Simulation summary

According to SevenNet-l3i5 (machine-learned potential), Cu10HfSr (No. 191) has a mean atomic volume of 15 Å³ per atom.
At the PBE+D4 level, KPZn (No. 194) (ε_biax = +2% in the (0001) plane, all other strains zero) shows an E(ε) − E(0) of 8.648 meV atom⁻¹ and a half-trace of the in-plane stress tensor (compression negative) of 2.704 GPa.
At the PBEsol level, LaScAlBiO6 (Pm) shows a crystallographic density Dx of 6.533 g/cm3, a ⟨dNN⟩ of 1.999 Å, a lattice parameter a of 4.890 Å, a lattice constant b of 3.501 Å, a c of 7.678 Å and a β (conventional cell) of 94.04 °.
At the PET-OMat-S (machine-learned potential) level, CN2Ta6 (No. 149) shows a mean atomic volume of 14 Å³ per atom.
According to r2SCAN, a sheet of ClScTe (uniaxial strain of +2.4% in the sheet plane, transverse to the shortest primitive vector) has an electron affinity χ of 4.9 eV.
According to PBEsol0, Mg2GeSiO6 (R3) has a calculated min. direct gap of 7.044 eV.
At the PET-OMat-S (machine-learned potential) level, Ge2PbSi7 (No. 160) shows a frequency of the lowest Γ-point optical mode (negative values denote imaginary frequencies) of 26.66 1/cm.
According to PBEsol, InN4Sc2Y (No. 8) (+1% [100] uniaxial strain) (remark: doubtful) has an electron band mass of 0.41 mₑ.
According to PBE, Ru3SnC (Pm-3m) has an electronic density of states near the Fermi level (within about 0.2 eV) of 0.306 states/eV per atom.
According to PBEsol, a sheet of MoS2 (-0.8% uniaxial strain in its plane, at right angles to a shortest lattice vector) has an electron affinity χ of 4.1 eV.
According to RPBE, L12 Fe3Pt has a magnetic moment of 2.2 μB/atom. When it is measured, the saturation moment per atom is 2.15 μB.
According to r2SCAN, CSi3 (R-3m) has an electronic density of states near the Fermi level (within about 0.2 eV) of 0.371 states/eV per atom and an average Fermi velocity of 7.294 10⁵ m/s.
According to SCAN, NbO10Ta2V (No. 6) (+1.5% [001] uniaxial strain) has a calculated electronic band gap of 1.7 eV.
According to PBEsol, FeMnNiPt (No. 99) has an electronic density of states near the Fermi level (within about 0.2 eV) of 0.796 states/eV per atom, an average Fermi velocity of 3.398 10⁵ m/s, a spin polarisation in the vicinity of the Fermi level of -32.86 % and a largest local spin magnetic moment μ_spin of 3.366 μ_B.
At the SevenNet-0 (machine-learned potential) level, Hg2FI (I4mm) shows a frequency of the lowest Γ-point optical mode (negative values denote imaginary frequencies) of -31.65 1/cm.
At the MACE-MPA-0 (machine-learned potential) level, HfCrCN (P3m1) shows a mean atomic volume of 10 Å³ per atom.
At the PBE level, matlockite ClFPb (under biaxial strain of -3% in the (001) plane) shows a hole effective mass (harmonic mean over directions) of 0.913 mₑ, an E(ε) − E(0) of 8.191 meV atom⁻¹ and a half-trace of the in-plane stress tensor (compression negative) of -2.039 GPa.
At the PBEsol level, fluorite-type cobalt disilicide (No. 225) shows a mean atomic volume of 12 Å³ per atom. Measurements on CoSi2 (Fm-3m) find a volume of 12.87 Å³/atom (diffraction).
According to MACE-MPA-0 (machine-learned potential), GaInO6Y2 (No. 146) has a single-crystal elastic constant C44 of 55.72 GPa.
At the PBE level, Cd5MgS3Se3 (No. 156) shows an electron band mass of 0.11 mₑ.
At the r2SCAN+rVV10 level, Bi2GeTe4 (No. 166) shows a mean atomic volume of 33 Å³ per atom. In experiments on it, the volume is 29.61 Å³/atom (diffraction).
According to LDA, silver (No. 63) has a mean atomic volume of 17 Å³ per atom. As measured, Ag (Fm-3m) has a volume of 16.87 Å³/atom (diffraction).
At the PBE level, C4SiSn3 (No. 215) (under biaxial strain of -2.4% in the (001) plane) (remark: without LO-TO splitting) shows an ω_max(Γ) of 700 1/cm.
At the PBEsol level, MgO2Zn (No. 12) (ε_biax = +3% in the (001) plane, all other strains zero) shows a hole effective mass (harmonic mean over directions) of 1.625 mₑ, an E(ε) − E(0) of 19.62 meV atom⁻¹ and a half-trace of the in-plane stress tensor (compression negative) of 10.21 GPa.